Simulation summary

1. HgIn2TaSe2 (space group P-6m2): r²SCAN+rVV10, from the optical spectrum plasma energy of the free electrons 4.51 eV
2. NaRhO2 (space group R-3m), temperature: 300: Boltzmann equation in PET-MAD, on a structure that the potential relaxed and DFT didn't share of the lattice thermal conductivity that is tunnelling between modes at 300 K by the Boltzmann equation in a learned potential 1 %, share of the heat-carrying phonons' scattering that is by four-phonon collisions at 300 K by the Boltzmann equation in a learned potential 11 %, free path beyond which half of the heat is carried at 300 K by the Boltzmann equation in a learned potential 66.9 nm
3. CsB3O5 (space group P212121): r2SCAN energy of formation -2.59 eV/atom
4. MgTiIr2 (space group Fm-3m): r2SCAN density 13.02 g/cm³, energy above competing phases -80 meV/atom, cohesive energy 6.02 eV/atom
5. Zr4IrCu (space group I422): linear response in PBEsol electron-phonon coupling λ 0.84
6. LaInSb2 (space group Cmcm): phonons alone in PBEsol, at 300 K mean free path of electrons at 300 K 9.7 nm
7. Ni4Bi13I6 (space group Immm): r²SCAN+rVV10 volume 33.4 Å³/atom
8. YNiC2 (space group Amm2): r²SCAN+rVV10, from the Fermi surface mean plasma frequency 3.23 eV
9. MgTi3N4 (space group R-3m): r2SCAN density 4.84 g/cm³, energy above competing phases 6 meV/atom, cohesive energy 6.13 eV/atom, states at Fermi level 0.28 per eV per atom
10. NdZnPO (space group R-3m), temperature: 600, doping: 20: r2SCAN conductivity mass with 10²⁰ electrons per cm³ at 600 K 0.82 mₑ, complexity factor with 10²⁰ electrons per cm³ at 600 K 4.6, peak power factor with electrons at 600 K for 10 fs along the best axis 60.4 μW/(cm K²), conductivity mass with 10²⁰ holes per cm³ at 600 K 0.63 mₑ, complexity factor with 10²⁰ holes per cm³ at 600 K 2.4, peak power factor with holes at 600 K for 10 fs along the best axis 31.2 μW/(cm K²)
11. K2HgSnTe4 (space group I-42m): r²SCAN+rVV10 with independent particles and HSE06's gap electronic permittivity by independent particles 8.32, spread of the onset of absorption between polarisations 0.44 eV, limiting solar efficiency of a film 500 nm thick 20.2 %, absorption coefficient at 589 nm 10.69 per μm
12. Mn3As2 (space group Ibam): HSE06 theoretical band gap 1.59 eV
13. AcI3 (space group P63/m): r²SCAN+rVV10 net moment 0.00 μB/atom
14. SrLaOs2N4 (space group P4/mmm): r2SCAN volume 14.5 Å³/atom
15. Na2Ta3O6 (space group P6322): r²SCAN+rVV10 density 8.78 g/cm³, energy above competing phases 74 meV/atom, cohesive energy 6.63 eV/atom, states at Fermi level 0.15 per eV per atom
16. Mo5Ge3 (space group I4/mcm): PBE energy of formation -0.11 eV/atom
17. Zn2Fe(PO4)2 (space group P-3): r²SCAN+U energy of formation -2.20 eV/atom
18. NaHgPO4 (space group Cmcm): r2SCAN volume 12.7 Å³/atom
19. NaMnSb (space group P4/nmm): r²SCAN+rVV10 density 4.56 g/cm³, energy above competing phases -134 meV/atom, cohesive energy 2.96 eV/atom; vs measured: density = 4.39 g/cm³ (Cu2Sb type, measured density)
20. RbKPdTe2 (space group Pmmn): r²SCAN+rVV10 (remark: without LO-TO splitting) top optical phonon 197 cm-1
21. LuMg2Zn4 (space group I4/mmm): PBE density 6.26 g/cm³, energy above competing phases 47 meV/atom, cohesive energy 1.84 eV/atom, states at Fermi level 0.33 per eV per atom
22. Na4Zn3Ni9O16 (space group P2/m): r2SCAN volume 9.4 Å³/atom
23. δ-Y2S3: r2SCAN volume 23.9 Å³/atom; vs measured: volume = 23.57 Å³/atom (293 K, diffraction)
24. Li3Ga2 (space group R-3m): r2SCAN energy of formation -0.35 eV/atom
25. La2CeO4F2 (space group I4/mmm), temperature: 300: Boltzmann equation in PET-OMat (on a structure that the potential relaxed and DFT didn't) mean lattice thermal conductivity at 300 K by the Boltzmann equation in a learned potential 3.90 W/(m K), lattice thermal conductivity in its best direction at 300 K by the Boltzmann equation in a learned potential 4.70 W/(m K), lattice thermal conductivity in its worst direction at 300 K by the Boltzmann equation in a learned potential 2.30 W/(m K), ratio of the best direction's lattice thermal conductivity to the worst's at 300 K by the Boltzmann equation in a learned potential 2.06, mean lattice thermal conductivity with one isotope of each element at 300 K by the Boltzmann equation in a learned potential 3.90 W/(m K), mean width of the phonons, as a share of their frequency, at 300 K by the Boltzmann equation in a learned potential 5.0 %
26. LiTbW2O8 (space group P2): r2SCAN electronic permittivity 4.10, lowest optical vibration at Γ 54 cm⁻¹, highest vibration at Γ, with the longitudinal shift 932 cm⁻¹, mean frequency of the polar vibrations 76 cm⁻¹
27. V2HO (space group R-3m): r2SCAN theoretical band gap 0.00 eV
28. tetragonal CaWO4: r2SCAN hole mass in the heaviest direction 18.62 mₑ, holes' distance to the next band at their edge 0.00 eV, electrons' least distance to the next band, among the states near their edge 0.16 eV, holes' least distance to the next band, among the states near their edge 0.00 eV, mean mass of the heavier carrier 3.73 mₑ, ratio of the heavier carrier's mean mass to the lighter one's 1.16
29. Zn17V6O32 (space group P-1): r2SCAN density 5.39 g/cm³, energy above competing phases 63 meV/atom, cohesive energy 4.56 eV/atom
30. rhombohedral BiI3 (space group R-3): r²SCAN+D4 mean electron mass 0.93 m_e
31. ordered Mg0.5Zn0.5O (space group R-3m): r2SCAN energy of formation -2.25 eV/atom
32. Ni5InP (space group P4/mmm), wavelength: 633, thickness: 10: r²SCAN, for the best-conducting or the mean polarisation energy of the lowest plasmon for the best-conducting or the mean polarisation 15.15 eV